Ca4In3Sn (space group P4/mmm) by r2SCAN => absorption cross section per particle volume (C_abs/V) for a small sphere immersed in water, 400 to 700 nm 26 μm²/μm³, absorption cross section per particle volume (C_abs/V) for a small sphere immersed in water, 700 to 1350 nm 5.1 μm²/μm³
TaRhIrPt (space group Pmmm) by r2SCAN => cell volume per atom 15 Å3/atom
hexagonal NiSb2Zr2 (space group P63/mmc, No. 194) by r2SCAN => absolute value of the nuclear quadrupole coupling constant of nickel 15.4 MHz, highest Ni NQR frequency 7.68 MHz
monoclinic GeSiTi (space group C2/c, No. 15) by r2SCAN => Vzz(Ti) 1.48 ×10²¹ V/m², asymmetry parameter η of the Ti EFG tensor 0.86, absolute value of the nuclear quadrupole coupling constant of titanium 8.83 MHz, highest Ti NQR frequency 1.74 MHz, Vzz(Ge) -9.93 ×10²¹ V/m², asymmetry parameter η of the Ge EFG tensor 0.48
triclinic C6H12Cl2HgN4O3 (space group P-1, No. 2) by r2SCAN+rVV10 => number of 2p electrons per nitrogen atom in filled states 3.9, DOS-weighted average of E − E_VBM over occupied N 2p states -5.35 eV, number of 1s electrons per hydrogen atom in filled states 0.6, DOS-weighted average of E − E_VBM over occupied H 1s states -6.47 eV, number of 3p electrons per chlorine atom in filled states 5.6, DOS-weighted average of E − E_VBM over occupied Cl 3p states -1.83 eV
monoclinic Bi2Pd3Se (space group C2/c, No. 15) by HSE06 => calculated energy band gap 0.0 eV
monoclinic BeLaN3Th (space group P21/m, No. 11) by r2SCAN with spin–orbit coupling => r2SCAN Eg w/ SOC 0.75 eV
tetragonal CuIn2Rh4Sc (space group P4/mmm, No. 123) by r2SCAN => unscreened Drude plasma energy 3.73 eV, unscreened plasma energy (minimum over polarisation directions) 3.24 eV, lowest plasmon energy 12.85 eV, fraction of incident sunlight absorbed by an opaque specimen 45 %, light transmittance τv of a 10 nm layer 20 %, hyperbolic bandwidth 0.00 eV
rhombohedral F6RaTc (space group R-3m, No. 166) by r2SCAN => E_above_hull 0.0 meV per atom, atomisation energy per atom 4.75 eV per atom, volumetric mass density 5.68 g/cm^3, formation energy per atom including spin-orbit coupling -3.118 eV per atom
PtVTe4 (space group C2/m) by r2SCAN+rVV10 => ρλ product along the least favorable axis 56.2 ×10⁻¹⁶ Ω m², transport spin polarization Pt -17 %
hexagonal GaHfNi (space group P-62m, No. 189) by r2SCAN => G-modulus 92.1 GPa, Young's modulus 233 GPa, Poisson ratio (ν) 0.26, volumetric mass density 11.2 g/cm^3, bulk modulus −V(∂P/∂V) 163 GPa, universal anisotropy factor AU 0.46
Ag2HgSnTe2Se2 (space group C2) by r2SCAN+rVV10 => hole effective mass mh* at 29° from the (001) normal 0.57 m_e, hole effective mass along the b axis 0.64 m_e, hole effective mass at 29 degrees from the crystallographic a direction 0.91 m_e
tetragonal BaS2Se (space group P-421m, No. 113) by r2SCAN+rVV10 => compression modulus 42 GPa
La2MgRh5B2 (space group P4/mbm) by r2SCAN => La-5d N(EF) per eV per La atom 0.24, La-4f N(EF) per eV per La atom 0.035, Rh-4d N(EF) per eV per Rh atom 0.33, B-2p N(EF) per eV per B atom 0.23
BaCaCuGeSi2 (space group Fmmm) by r2SCAN => unscreened Drude plasma energy 1.59 eV, unscreened plasma energy (minimum over polarisation directions) 0.97 eV, lowest plasmon energy 12.11 eV, fraction of incident sunlight absorbed by an opaque specimen 57 %, light transmittance τv of a 10 nm layer 27 %, hyperbolic bandwidth 0.02 eV
tetragonal NiRu4Y5 (space group P4/mmm, No. 123) by r2SCAN => hyperbolic bandwidth 0.00 eV, absorptive part ε2 of the interband dielectric function averaged from 800 to 2500 nm 24
tetragonal MoNb14Ta (space group P4/mmm, No. 123) by r2SCAN => compression modulus 181 GPa
hexagonal Co3GaTa2 (space group P63/mmc, No. 194) by r2SCAN => number of 4p electrons per gallium atom in filled states 2.8, normalized first moment of the occupied Ga 4p projected density of states about EF -3.71 eV
tetragonal Rh5Sb5V4 (space group I-4, No. 82) by r2SCAN => E_above_hull 0.0 meV per atom, atomisation energy per atom 4.65 eV per atom, volumetric mass density 8.18 g/cm^3, formation energy per atom including spin-orbit coupling -0.455 eV per atom
rhombohedral GaO12Rb2Te3 (space group R-3m, No. 166) by HSE06 => magnitude of the largest O magnetic moment within atomic spheres 0.14 μ_B
monoclinic Na2Te4TiU (space group P2/m, No. 10) by r2SCAN+rVV10 => magnitude of ms(U) with SOC 2.33 μ_B, magnitude of ms(Ti) with SOC 1.33 μ_B, total spin moment (SOC included) 3.91 μB per formula unit
tetragonal Ga2Ni (space group I4/mmm, No. 139) by r2SCAN => ε′(633 nm) 0.73, imaginary permittivity ε″ at 633 nm 17
monoclinic Ca2Ga2Ni (space group C2/m, No. 12) by r2SCAN => stiffness matrix element C46 8.2 GPa
tetragonal Bi2Ca4S (space group I4/mmm, No. 139) by r2SCAN => Eg (r2SCAN, no SOC) 1.08 eV
monoclinic Br5RhSr4 (space group C2/m, No. 12) by r2SCAN+rVV10 => closest Sr–Rh contact distance 2.94 angstrom, closest Sr–Br contact distance 3.02 angstrom
monoclinic C12H17KO (space group P21, No. 4) by r2SCAN+rVV10 shifted to the HSE06 gap => real part of the refractive index for E ∥ b at 589 nm 1.64, refractive index for 589 nm light polarised at an angle of 23° to the a-axis 1.71, refractive index n for 589 nm light polarised at 13° to the c axis 1.76
monoclinic Al3FO4 (space group Cc, No. 9) by HSE06 => calculated Eg^dir 7.40 eV, calculated E_gap with SO coupling 7.40 eV
orthorhombic As2LaRh (space group Cmcm, No. 63) by r2SCAN => mean atoms-in-molecules (AIM) charge on La 1.62 e, mean atoms-in-molecules (AIM) charge on Rh -0.51 e, mean atoms-in-molecules (AIM) charge on As -0.55 e
LuMnO3 (space group Pnma) by r2SCAN+U => local magnetic moment on Mn 3.34 μ_B; vs expt.: ordered moment 3.37 μB (for Mn, 8 K, neutron powder diffraction)
tetragonal AgInZr2 (space group I4/mmm, No. 139) by r2SCAN => stiffness matrix element C11 133 GPa, stiffness matrix element C12 70.7 GPa, stiffness matrix element C13 83.0 GPa, stiffness matrix element C33 147 GPa, stiffness matrix element C44 79.3 GPa, stiffness matrix element C66 45.4 GPa
monoclinic Ag2BaS3SeSi (space group Cm, No. 8) by r2SCAN with spin–orbit coupling => magnitude of the valence-band spin splitting 0.00 meV, valence-band spin-splitting coefficient α 0.09 eV Å, conduction-band spin splitting 0.00 meV
orthorhombic Co2CrSb2Sc (space group Pmn21, No. 31) by r2SCAN => Sc-3d N(EF) per eV per Sc atom 0.30, Cr-3d N(EF) per eV per Cr atom 0.85, Co-3d N(EF) per eV per Co atom 0.58, Sb-5s N(EF) per eV per Sb atom 0.020, Sb-5p N(EF) per eV per Sb atom 0.19